{"compound": "LiGaO₂ (lithium metagallate)", "space_group": "#92", "experimental value": "LiGaO2 (Pna21): volume 10.75 Å³/atom (diffraction)", "method": "MACE-MPA-0 (machine-learned potential)", "atomic volume [Å³/atom]": 11.7}
{"compound": "LiMg₂", "space_group": "#194", "method": "PBE+D3(BJ)", "atomic volume [Å³/atom]": 20.3}